{"compound": "W₂MoO₉", "space_group": "P3̄m1", "method": "HSE06@PBE", "calculated smallest direct gap [eV]": 2.152}
{"compound": "ordered In₀.₇₅Ga₀.₂₅Te", "space_group": "I422", "system": "-1.5% biaxial strain parallel to (110)", "method": "HSEsol", "calculated smallest direct gap [eV]": 0.411}
{"compound": "titanium disulphide", "system": "2D form", "method": "GGA-PBE", "remark": "doubtful: the gap is so narrow that the bands may be crossed or inverted", "calculated smallest direct gap [eV]": 0.448}
{"compound": "C₂SiN₄", "space_group": "Pm", "method": "B3LYP", "calculated smallest direct gap [eV]": 4.537}
{"compound": "GeSi2N4", "space_group": "Pm", "method": "GFN1-xTB (tight binding)", "calculated smallest direct gap [eV]": 3.964}
{"compound": "SnWO5", "space_group": "Pmn21", "system": "-3% biaxial strain in the (010) plane", "method": "PBE0@PBE", "calculated smallest direct gap [eV]": 3.711}
{"compound": "wurtzite tin monocarbide", "method": "r2SCAN meta-GGA", "calculated smallest direct gap [eV]": 1.098}
{"compound": "thallium lead triiodide", "space_group": "Pm3̄m", "method": "GW (G₀W₀@PBE)", "calculated smallest direct gap [eV]": 2.056, "measured": "TlPbI3 (Cmcm): band gap 2.23 eV (powder, 295 K, diffuse reflectance)"}
{"compound": "Mg3SeTe2", "space_group": "P-3m1", "method": "GGA-PBE", "calculated smallest direct gap [eV]": 1.479}
{"compound": "Pb2ZrTiO6", "space_group": "Pmm2", "system": "-1.5% uniaxial strain along [010]", "method": "GGA-PBE", "calculated smallest direct gap [eV]": 2.318}
{"compound": "rutile (titanium(IV) oxide)", "system": "uniaxial ε_[100] = +2%, ε⊥ = 0", "method": "HSEsol", "calculated smallest direct gap [eV]": 3.280, "measured": "unstrained TiO2 (rutile, P42/mnm): smallest direct gap 3.2 eV"}
{"compound": "scandium orthoniobate", "space_group": "P4̄m2", "system": "12 GPa", "method": "HSE06 hybrid DFT", "calculated smallest direct gap [eV]": 3.732, "measured": "ScNbO4 (monoclinic wolframite-type, P2/c) at ambient pressure: band gap 4.8 eV (powder, UV-vis diffuse reflectance)"}
{"compound": "ordered Al₀.₂₅In₀.₇₅As", "space_group": "P4̄3m", "system": "+3% shear deformation between [110] and [001]", "method": "HSE06 hybrid DFT", "remark": "doubtful: the step to a band edge, which was taken from another method's bands, may not hold here", "calculated smallest direct gap [eV]": 0.701}
{"compound": "ordered Rb₀.₅Li₀.₅TaO₃", "space_group": "Fm3̄m", "system": "10 GPa", "method": "HSE06@PBE", "calculated smallest direct gap [eV]": 4.089}
{"compound": "Cd2SeTe", "space_group": "R3m", "method": "PBE0@PBE", "calculated smallest direct gap [eV]": 1.604}
{"compound": "W₂MoS₅Se", "system": "2D form, uniaxial strain εxx = +0.5%, x ∥ shortest lattice vector", "method": "GLLB-SC", "calculated smallest direct gap [eV]": 2.337}